formula	symmetry	case	measured	functional	remark	result
TiPtSi	Pnma	under biaxial strain of -2% in the (010) plane	-	PBEsol	without LO-TO splitting	highest optical phonon frequency at Γ 469 1/cm
AlCu	R-3m	under uniaxial strain of +2.4% in the [0001] direction	unstrained AlCu (C2/m): volume 14.03 Å³/atom (diffraction)	PET-OMat-S (machine-learned potential)	-	mean atomic volume 13.9 Å³ per atom
Y2ScGaN4	R-3m	-4.5% uniaxial strain along [1-100]	-	r2SCAN	-	direction-averaged hole mass mh (harmonic mean) 0.494 mₑ; energy difference ΔE with respect to the unstrained lattice 19.31 meV atom⁻¹; tension-positive uniaxial stress -11.96 GPa
GaScAl2O6	R3	-2% biaxial strain in the (0001) plane	-	PET-MAD-S 1.6 (machine-learned potential)	-	energy difference ΔE with respect to the unstrained lattice 12.40 meV atom⁻¹; average in-plane normal stress (+ tensile, − compressive) -10.77 GPa
InGa	I-4m2	-	-	PET-OMAD-S (machine-learned potential)	-	ΔEf 0.10 eV per atom
15R-SiC	R3m	-1% biaxial strain in the (0001) plane	unstrained SiC (α, hexagonal, P63mc): hole mass 1 m_e	GFN1-xTB (tight binding)	-	direction-averaged hole mass mh (harmonic mean) 1.019 mₑ; energy difference ΔE with respect to the unstrained lattice 3.530 meV atom⁻¹; average in-plane normal stress (+ tensile, − compressive) -5.090 GPa
Li2ThN2	P-3	at a pressure of 9 GPa	-	r2SCAN	without LO-TO splitting	highest optical phonon frequency at Γ 621 1/cm
ZnAl2P2I2	P1	-	-	PBE	-	effective mass of electrons 0.39 mₑ
MgZnS2	P-4m2	-	-	GW (G0W0@PBE)	-	calculated minimum direct band gap 3.838 eV
LuV6Si6	P6/mmm	-	-	PBE	-	mean atomic volume 14.5 Å³ per atom
Ba2SrZr2SnO9	P3m1	under biaxial strain of -2% in the (0001) plane	-	PBE	-	mean atomic volume 14.4 Å³ per atom
cuprite Cu2O	-	shear strain of +1.5% between the [001] and [110] directions	unstrained Cu2O (cuprite, Pn-3m): electron mass 0.99 m_e (polaron mass, uncorrected)	r2SCAN+D4	-	effective mass of electrons 0.90 mₑ
Ta2O5	I4/mmm	at a pressure of 5 GPa	Ta2O5 (phase not stated) at ambient pressure: density 8.02 g/cm³	PBE	-	cell length a 5.267 angstrom; cell parameter along the c axis 9.393 angstrom; density 5.631 g cm⁻³; mean NN distance 1.901 angstrom
beta-Sn3N4	-	under uniaxial strain of -4.5% in the [0001] direction	-	PBEsol	-	tension-positive uniaxial stress -10.88 GPa
MnNiS2	R-3m	-	-	LDA	doubtful	mean density of states in a window of roughly ±0.4 eV centred on EF 0.733 states/eV per atom
TaWN2	Pmm2	Pmm2 order with 33% unlike pairs	-	PBEsol	-	mean density of states in a window of roughly ±0.4 eV centred on EF 0.376 states/eV per atom
InYbAl2O6	P-3m1	at a pressure of 10 GPa	-	PBEsol	-	cell length a 3.260 angstrom; cell parameter along the c axis 11.49 angstrom; density 6.876 g cm⁻³; mean NN distance 1.900 angstrom; average of the 6 shortest interatomic distances from the In site 2.154 angstrom
Mo3Os	Pm-3n	on the lattice of Nb3Os	-	LDA	-	mean density of states in a window of roughly ±0.2 eV centred on EF 1.225 states/eV per atom
Se	P3121	-	smallest direct gap 1.95 eV (at an unstated temperature)	LDA	-	calculated minimum direct band gap 0.436 eV
cubic CsPbF3	Pm-3m	-	-	LDA	doubtful: it includes the strain energy of another functional's geometry	ΔEf -2.64 eV per atom
H2ZnO2	-	2D sheet	-	PBE	-	calculated minimum direct band gap 2.247 eV
B2 RuSi	-	-	RuSi (P213): band gap 0.26 eV (electrical transport)	PBEsol+SOC	-	calculated bandgap energy 0.00 eV
Ag2AlGaS4	I-4	-	-	LDA	-	direction-averaged hole mass mh (harmonic mean) 0.482 mₑ; Voigt–Reuss–Hill shear modulus 22.63 GPa; E_Hill 62.00 GPa; C11 101.9 GPa; C12 72.39 GPa
GeSi3C4	P3m1	under uniaxial strain of -0.75% in the [0001] direction	-	GLLB-SC	-	effective mass of electrons 0.37 mₑ